Calculated properties

[r2SCAN meta-GGA] Y3AlN (Pm-3m): Poisson's ratio (Hill average) = 0.194, longitudinal speed of sound in a polycrystal = 6.348 km/s, transverse speed of sound in a polycrystal = 3.913 km/s, elastic Debye temperature = 460.9 K
[vdW-DF-cx] CaGeTe2 (P4/mmm): Poisson's ratio (Hill average) = 0.268, longitudinal speed of sound in a polycrystal = 3.906 km/s, transverse speed of sound in a polycrystal = 2.198 km/s, elastic Debye temperature = 235.8 K
[GGA-PBEsol] zinc-blende GaN (No. 216): Poisson's ratio (Hill average) = 0.261, Vickers hardness (empirical estimate) = 16.14 GPa, longitudinal speed of sound in a polycrystal = 7.354 km/s, transverse speed of sound in a polycrystal = 4.181 km/s, elastic Debye temperature = 615.4 K; vs measured: Knoop hardness = 1830 kgf/mm² (zincblende); GaN (P63mc): Poisson's ratio = 0.183 (298 K), longitudinal speed of sound = 7.799 km/s (single crystal, average of measured single-crystal elastic constants), transverse speed of sound = 4.44 km/s (from the single-crystal elastic constants), Debye temperature = 600 K (298 K)
[SG4] LiVRuSi (F-43m), on the lattice of LiTaRuSi: Poisson's ratio (Hill average) = 0.242, longitudinal speed of sound in a polycrystal = 6.247 km/s, transverse speed of sound in a polycrystal = 3.642 km/s, elastic Debye temperature = 506.3 K
[r2SCAN meta-GGA] Mg₂Sc₆N (No. 225): Poisson's ratio (Hill average) = 0.209, longitudinal speed of sound in a polycrystal = 6.641 km/s, transverse speed of sound in a polycrystal = 4.028 km/s, elastic Debye temperature = 478.9 K
[r2SCAN meta-GGA] CaPt3Si2 (P6/mmm): Poisson's ratio (Hill average) = 0.340, longitudinal speed of sound in a polycrystal = 4.665 km/s, transverse speed of sound in a polycrystal = 2.296 km/s, elastic Debye temperature = 298.6 K
[GGA-PBEsol] Rb₄MoS₄ (No. 215): Poisson's ratio (Hill average) = 0.288, longitudinal speed of sound in a polycrystal = 2.931 km/s, transverse speed of sound in a polycrystal = 1.600 km/s, elastic Debye temperature = 167.3 K
[r2SCAN meta-GGA] KVN₂ (No. 227): Poisson's ratio (Hill average) = 0.358, longitudinal speed of sound in a polycrystal = 7.546 km/s, transverse speed of sound in a polycrystal = 3.551 km/s, elastic Debye temperature = 459.7 K
[DFT-LDA] Sc₃AlO (No. 221): Poisson's ratio (Hill average) = 0.228, longitudinal speed of sound in a polycrystal = 7.690 km/s, transverse speed of sound in a polycrystal = 4.565 km/s, elastic Debye temperature = 598.8 K
[GGA-PBEsol] double perovskite Ba₂MgWO₆ (No. 225): Poisson's ratio (Hill average) = 0.249, longitudinal speed of sound in a polycrystal = 5.789 km/s, transverse speed of sound in a polycrystal = 3.345 km/s, elastic Debye temperature = 468.4 K
[SOGGA] La3RuPb (Pm-3m): Poisson's ratio (Hill average) = 0.294, longitudinal speed of sound in a polycrystal = 3.503 km/s, transverse speed of sound in a polycrystal = 1.893 km/s, elastic Debye temperature = 200.6 K
[r2SCAN meta-GGA] Rb₃NiH₆ (No. 225): Poisson's ratio (Hill average) = 0.295, longitudinal speed of sound in a polycrystal = 3.223 km/s, transverse speed of sound in a polycrystal = 1.738 km/s, elastic Debye temperature = 228.8 K
[r2SCAN meta-GGA] C15 LaAl₂: Poisson's ratio (Hill average) = 0.217, longitudinal speed of sound in a polycrystal = 5.345 km/s, transverse speed of sound in a polycrystal = 3.214 km/s, elastic Debye temperature = 375.4 K; vs measured: Debye temperature = 374 K (cubic Laves)
[PBEsol+D3] ordered Ba₀.₂₅Ca₀.₇₅O (No. 221), on the lattice of SrCa3O4: Poisson's ratio (Hill average) = 0.289, longitudinal speed of sound in a polycrystal = 7.260 km/s, transverse speed of sound in a polycrystal = 3.954 km/s, elastic Debye temperature = 541.1 K
[r2SCAN meta-GGA] CoPtAgCu (No. 25): Poisson's ratio (Hill average) = 0.373, longitudinal speed of sound in a polycrystal = 4.271 km/s, transverse speed of sound in a polycrystal = 1.923 km/s, elastic Debye temperature = 267.4 K
[PBEsol+D3(BJ)] Cs₂RbAsF₆ (No. 225): Poisson's ratio (Hill average) = 0.346, longitudinal speed of sound in a polycrystal = 3.729 km/s, transverse speed of sound in a polycrystal = 1.808 km/s, elastic Debye temperature = 222.6 K